First-principles data

Calculations on the (100) facet of Ba1 In2 Te4 (#97) (film thickness 8.5 Å) with r2SCAN yield a computed smallest direct gap of 1.847 eV.
With HSE12, we obtain for the (010) facet of Al5 As1 P1 Sb3 (#44) (film thickness 4.2 Å) a computed smallest direct gap of 1.988 eV.
Calculations on the (11-20) facet of Ag1 Br1 O2 Sr2 (#166) (film thickness 8.0 Å) with PBEsol yield a computed smallest direct gap of 2.224 eV.
With LDA, we obtain for the (010) facet of Cu1 Hg1 I1 S1 (#33) (film thickness 8.3 Å) a computed smallest direct gap of 1.043 eV.
With HSE06, we obtain for Cl3 Cs1 Pd1 (#72) a computed smallest direct gap of 3.210 eV.
Calculations on the (110) facet of L-Mg₂NF (film thickness 8.9 Å) with HSE06 yield a computed smallest direct gap of 1.945 eV.
Calculations on ordered Sr₀.₈Ca₀.₂O (#87) with N12-SX yield a computed smallest direct gap of 5.035 eV.
With vdW-DF, we obtain for a sheet of In1 S1 Sb1 Te2 (#6) (1L) a computed smallest direct gap of 0.924 eV.
With optPBE-vdW, we obtain for Ga2 Se1 Si1 (#122) a computed smallest direct gap of 0.919 eV.
Calculations on the (100) facet of As4 Cd2 Ge1 Sn1 (#82) (film thickness 6.0 Å) with HSE06 yield a computed smallest direct gap of 1.513 eV.
Calculations on the (110) facet of Ga1 Pt2 Sb1 Ti2 (#122) (film thickness 10.7 Å) with HSE12s yield a computed smallest direct gap of 0.244 eV.
Calculations on a sheet of 3R-WS₂ (2L) with evGW0@r²SCAN yield a computed smallest direct gap of 2.705 eV. In experiments on bulk WS2 (3R, R3m), the smallest direct gap is 2.06 eV (77 K, A exciton transition energy, exciton binding not added).
With HISS, we obtain for the (11-20) facet of Mg1 Se2 Sr1 (#166) (film thickness 10.3 Å) a computed smallest direct gap of 2.714 eV.
Calculations on ordered Sn₀.₅Si₀.₅O₂ (#65) with LDA yield a computed smallest direct gap of 1.912 eV.
Calculations on the (100) facet of Cl6 K2 Li1 Sc1 (#87) (film thickness 3.4 Å) with HSE06 yield a computed smallest direct gap of 3.739 eV.
Calculations on a sheet of Hf2SSe3 (P2/m) (1 layer) with HSE06+D3 yield a computed smallest direct gap of 1.427 eV and a hole conductivity effective mass (directional harmonic mean) of 0.202 m₀. Experiment gives bulk Hf2SSe3 (alloy, P-3m1) a band gap of 1.35 eV (300 K, optical absorption edge).
With LDA, we obtain for At3 Cs1 K2 (#164) a computed smallest direct gap of 2.760 eV.
Calculations on rock-salt GaN with PBEsol+D3(BJ) yield a computed smallest direct gap of 2.782 eV. Measurements on GaN (2H, P63mc) find a band gap of 3.39 eV (direct).
Calculations on Cs1 Li2 Sb1 (#59) with HISS+SOC yield a computed smallest direct gap of 1.542 eV.
Calculations on Ga2 N1 P1 (#8) with HSE06 yield a computed smallest direct gap of 0.581 eV.
With optB88-vdW, we obtain for a (110) film of Cs2 H6 Na1 Sc1 (approximately 9 Å thick, with Br on the outermost H sites) a computed smallest direct gap of 1.123 eV.
With HSE06, we obtain for a sheet of PbClI (P3m1) (2 layers) a computed smallest direct gap of 3.695 eV.
With HISS, we obtain for As1 Ga4 In1 Sb4 (#8) a computed smallest direct gap of 0.750 eV and a hole conductivity effective mass (directional harmonic mean) of 0.099 m₀.
Calculations on the (11-20) facet of Be1 Cd3 S2 Te2 (#160) (film thickness 6.3 Å) with r2SCAN yield a computed smallest direct gap of 2.077 eV.